Calculated properties

rev-vdW-DF2 predicts that hexagonal InGaO3 (P63/mmc) (+1% biaxial strain in the (0001) plane) has a directional harmonic mean hole mass ⟨1/mh*⟩⁻¹ of 1.556 m0.
DFT-PBE gives HfGeO₄ (hafnium germanate) (Cmmm) (+2% biaxial strain in (001), no Poisson relaxation) a directional harmonic mean hole mass ⟨1/mh*⟩⁻¹ of 1.768 m0.
DFT-PBE gives BaSnO2 (P4mm) (on the lattice of PbSnO2) a directional harmonic mean hole mass ⟨1/mh*⟩⁻¹ of 0.959 m0.
In the lab, unstrained TiO2 (anatase, I41/amd) shows a hole mass of 0.8 m_e. DFT (LDA) gives TiO2(B) (C2/m) (-3% biaxial strain in the (001) plane) (remark: doubtful) a directional harmonic mean hole mass ⟨1/mh*⟩⁻¹ of 4.269 m0.
DFT-PBEsol predicts that Cs₃Rb₂Br₂I₃ (I4/mmm) has a directional harmonic mean hole mass ⟨1/mh*⟩⁻¹ of 1.082 m0, an isotropic shear modulus μ (Hill approximation) of 5.15 GPa, a Hill-averaged Young's modulus of 13.39 GPa, a C11 of 17.96 GPa and a C12 of 12.57 GPa.
DFT-r2SCAN gives the magnesium titanium tin oxide Mg₄TiSnO₈ (F4̄3m) a directional harmonic mean hole mass ⟨1/mh*⟩⁻¹ of 1.063 m0.
DFT-PBEsol gives HfZr2TiO8 (I-4) (+1% uniaxial strain along [001]) a directional harmonic mean hole mass ⟨1/mh*⟩⁻¹ of 1.568 m0, an elastic strain energy of 0.824 meV per atom and a uniaxial stress (tension positive) of 2.761 GPa.
rSCAN predicts that Cd₄Mg₂S₃Se₃ (P3m1) has a directional harmonic mean hole mass ⟨1/mh*⟩⁻¹ of 0.483 m0.
GFN1-xTB (tight binding) predicts that ZrSi₄C₅ (R3m) has a directional harmonic mean hole mass ⟨1/mh*⟩⁻¹ of 1.292 m0.
DFT-PBEsol gives Na₄SrSe₂I₂ (P4/mmm) a directional harmonic mean hole mass ⟨1/mh*⟩⁻¹ of 0.862 m0, an isotropic shear modulus μ (Hill approximation) of 5.31 GPa, a Hill-averaged Young's modulus of 14.52 GPa, a C11 of 24.85 GPa and a C12 of 17.90 GPa.
DFT-PBE gives BaPbOS (R3m) (+2% strain along [0001], no Poisson relaxation) (remark: doubtful) a directional harmonic mean hole mass ⟨1/mh*⟩⁻¹ of 0.714 m0.
DFT-PBE predicts that HfGeSi₄N₈ (I4̄) (+0.5% [001] uniaxial strain) (remark: doubtful) has a directional harmonic mean hole mass ⟨1/mh*⟩⁻¹ of 2.294 m0.
DFT-PBE predicts that a sheet of GaTe (+2% biaxial strain in its plane) has a directional harmonic mean hole mass ⟨1/mh*⟩⁻¹ of 1.506 m0.
r²SCAN+rVV10 predicts that the tin indium tantalum oxide Sn₂InTaO₆ (P4/mmm) has a directional harmonic mean hole mass ⟨1/mh*⟩⁻¹ of 0.674 m0.
mBJ predicts that ordered Ga₀.₁₂₅Al₀.₈₇₅N (Cm) has a directional harmonic mean hole mass ⟨1/mh*⟩⁻¹ of 0.843 m0.
DFT (LDA) predicts that ordered Sn₀.₅Si₀.₅C (P6̄m2) (remark: doubtful) has a directional harmonic mean hole mass ⟨1/mh*⟩⁻¹ of 0.569 m0.
In experiments on unstrained NaMnBi (P4/nmm), the ordered moment is 4.5 μB (for Mn, give or take 0.1, at 16 K, by neutron diffraction). DFT-PBE gives NaMnBi intermetallic (P4/nmm) ((110) plane strained biaxially by -0.75%) a directional harmonic mean hole mass ⟨1/mh*⟩⁻¹ of 0.281 m0, a largest single-site spin moment (m_max) of 3.704 Bohr magnetons, an elastic strain energy of 0.575 meV per atom and an average of the two in-plane principal stresses (tension taken as positive) of -0.409 GPa.
DFT (LDA) gives Al₂Ga₂P₃As (Pm) (-0.8% [100] uniaxial strain) a directional harmonic mean hole mass ⟨1/mh*⟩⁻¹ of 0.301 m0, an elastic strain energy of 0.680 meV per atom and a uniaxial stress (tension positive) of -1.313 GPa.
SCAN gives In2AlP2Sb (Imm2) a directional harmonic mean hole mass ⟨1/mh*⟩⁻¹ of 0.147 m0.
PBE+D3(BJ)-ATM predicts that NaLiO2 (P3m1) (remark: doubtful) has a directional harmonic mean hole mass ⟨1/mh*⟩⁻¹ of 2.392 m0.
DFT-PBEsol predicts that Cd2SSe (Pm) (-0.5% uniaxial strain along [100]) has a directional harmonic mean hole mass ⟨1/mh*⟩⁻¹ of 0.233 m0, an elastic strain energy of 0.133 meV per atom and a uniaxial stress (tension positive) of -0.228 GPa.
DFT-PBE predicts that SrPbTi2O6 (P4/mmm) (on the lattice of SrPbSn2O6) (remark: doubtful) has a directional harmonic mean hole mass ⟨1/mh*⟩⁻¹ of 1.610 m0.
DFT-PBE predicts that Mg₂GeSiO₆ (Cc) (+1.2% [010] uniaxial strain) has a directional harmonic mean hole mass ⟨1/mh*⟩⁻¹ of 4.153 m0, an elastic strain energy of 0.417 meV per atom and a uniaxial stress (tension positive) of 1.158 GPa.
DFT-r2SCAN gives the barium calcium tin oxide Ba₂CaSn₃O₉ (Cmmm) (remark: doubtful) a directional harmonic mean hole mass ⟨1/mh*⟩⁻¹ of 1.053 m0.